First-principles data

Within PBEsol, InAl2P2As (P3m1) is found to have an energy of formation of -0.39 eV/atom.

antifluorite Na2O was studied in PBE, where its volume equals 14.6 Å³/atom. Experimentally, it has a volume of 14.25 Å³/atom (diffraction).